Computed values

| Formula | Space group | System | Functional | Computed VBM–CBM gap [eV] | lab value |
|---|---|---|---|---|---|
| trigonal Zn6S5Se | P31m | - | HSE06 hybrid DFT | 3.26 | - |
| C54 RuAl2 | - | +1.5% uniaxial strain along [010], other dimensions held | evGW0@r²SCAN | 1.08 | unstrained RuAl2 (Fddd): band gap = 0.3 eV (polycrystal, 95% dense, Arrhenius fit of resistivity above 500 K) |
| tetragonal B5N4As | I-4 | on the lattice of B5N4P | DFT (PBEsol) | 2.91 | - |
| monoclinic CrCuTe4 | P2/m | - | HSE06 hybrid DFT | 0.00 | - |
| orthorhombic Y2ZrScP2 | Immm | -0.8% biaxial strain in the (001) plane | r²SCAN+D3(BJ) | 0.00 | - |
| rhombohedral MgGeN2 | R-3m | - | N12 | 2.63 | MgGeN2 (Pna21): band gap = 4.28 eV (film, optical transmittance) |
| orthorhombic CsVTe3 | C2221 | on the lattice of CsVSe3 | M06-SX | 0.00 | - |
| orthorhombic ordered Al0.75Ga0.25P0.25As0.25Sb0.5 | Amm2 | - | DFT (PBEsol) | 0.27 | - |
| half-Heusler LiZnAs | F-43m | - | GW (G0W0 from HSE06) | 1.74 | band gap = 1.51 eV (300 K, optical absorption edge) |
| rhombohedral Be2Zn3S2Se3 | R3m | - | TASK | 3.57 | - |
| tetragonal BaPtSn2Si | I4mm | - | HSE12s | 0.00 | - |
| AlCdInO4 | R3m | - | SCAN0 | 3.56 | - |